Calculated properties

Compound  Space group  System  Functional  Remark  Result  measured
Ge1 Hf1 O8 Si2  No. 71  constrained to the HfSnSi2O8 lattice  LAK  -  hole mass (harmonic mean over directions) 1.638 m_e  -
ordered MoS0.5Se1.5  No. 187  -1.5% (0001) biaxial strain  DFT (PBEsol)  -  hole mass (harmonic mean over directions) 1.276 m_e  -
SnSi2CGe2  Cm  -  DFT (r2SCAN)  -  volume 18.9 Å³ per atom  -
MgNi2O4  Fd-3m  spins ferromagnetic  DFT (LDA)  -  density of states within about 0.4 eV of the Fermi level 0.593 states/eV per atom; spin polarisation near the Fermi level 72.57 %; largest spin moment on one atom 0.730 μB  -
TiSiC2  P63mc  on the lattice of HfSiC2  DFT (PBEsol)  -  hole mass (harmonic mean over directions) 0.848 m_e  -
Ge2 Si3 Sn1  No. 156  +1% [0001] uniaxial strain  DFT (PBE)  -  lattice constant a 4.056 Å; lattice constant c 10.12 Å; density 4.009 g/cm³; mean distance to the nearest neighbour 2.465 Å; shortest distance from Ge to its first shell of neighbours 2.424 Å; longest distance from Ge to its first shell of neighbours 2.579 Å  -
rhombohedral germanium(II) selenide  No. 160  -  DFT (PBEsol)  -  volume 21.7 Å³ per atom  GeSe (Pnma): volume 22.91 Å³/atom (diffraction)
F6 La1 Sc1  No. 164  -  DFT (PBE)  doubtful  hole mass (harmonic mean over directions) 1.671 m_e  -
Cd6 S1 Se3 Te2  No. 156  -  PET-OMat-S+D3(BJ) (machine-learned potential)  -  formation energy -0.48 eV per atom  -
ordered GaAs0.75P0.25  No. 8  -  r2SCAN+D3(BJ)  -  calculated smallest direct gap 1.238 eV  GaAs0.75P0.25 (alloy, F-43m): band gap 1.72 eV (film, photoluminescence)
AgCuO  Cmcm  +3% biaxial strain in the (100) plane  GW (G0W0 from PBE)  -  calculated smallest direct gap 1.775 eV  -
B1 Fe1 N1 P1  No. 187  -  rev-vdW-DF2  not the ground state  net magnetic moment 0.34 μB per atom  -
C15 HfZn2  -  -  PET-OMat-S (machine-learned potential)  -  volume 16.5 Å³ per atom  volume 16.34 Å³/atom (diffraction)
Ti2SiGe  Pmmm  -0.75% biaxial strain in the (001) plane  DFT (PBEsol)  -  lattice constant a 3.604 Å; lattice constant b 3.743 Å; lattice constant c 4.385 Å; density 5.516 g/cm³; mean distance to the nearest neighbour 2.598 Å; shortest distance from Si to its first shell of neighbours 2.598 Å  -
Ge2SiN4  Imma  -  DFT (PBE)  -  longest distance from Ge to its first shell of neighbours 2.004 Å  -
cubic perovskite caesium calcium fluoride  No. 221  +1% (001) biaxial strain  DFT (PBE)  -  mean electron effective mass 0.46 electron masses  -
Hf2 Nb1 O6  No. 164  -0.75% [1-100] uniaxial strain  DFT (PBEsol)  -  density of states within about 0.2 eV of the Fermi level 0.670 states/eV per atom; energy relative to the unstrained cell 0.269 meV/atom; uniaxial stress, positive in tension -1.341 GPa  -
rock-salt YS  Fm-3m  at 2 GPa  PET-OMat-S (machine-learned potential)  -  volume 20.7 Å³ per atom  YS (Fm-3m) at ambient pressure: volume 20.65 Å³/atom (diffraction)
Cu3 Ni3 Sn2  No. 6  -  PET-OMat-S (machine-learned potential)  -  bulk modulus 137 GPa  -
ordered Sn0.125Si0.875C  No. 160  -  PET-OMat-S (machine-learned potential)  -  formation energy -0.06 eV per atom  -
AuSbPF  P3m1  -  PBE+D3(BJ)  -  density 7.333 g/cm³; mean distance to the nearest neighbour 2.364 Å; lattice constant a 3.512 Å; lattice constant c 15.63 Å; mean distance from the F site to its first shell of neighbours 2.445 Å  -
O6 Pb1 Sn2 Zr1  No. 123  -  SevenNet-l3i5 (machine-learned potential)  -  lowest optical phonon at the zone centre (negative if imaginary) -223.2 cm⁻¹  -
As2 Ga4 N1 P1  No. 82  -  DFT (PBEsol)  -  lattice constant a 5.330 Å; lattice constant c 10.47 Å; density 5.290 g/cm³; mean distance to the nearest neighbour 2.152 Å; shortest distance from P to its first shell of neighbours 2.341 Å; longest distance from P to its first shell of neighbours 2.341 Å  -
GaY3N4  P-43m  -  DFT (PBE)  -  volume 16.6 Å³ per atom  -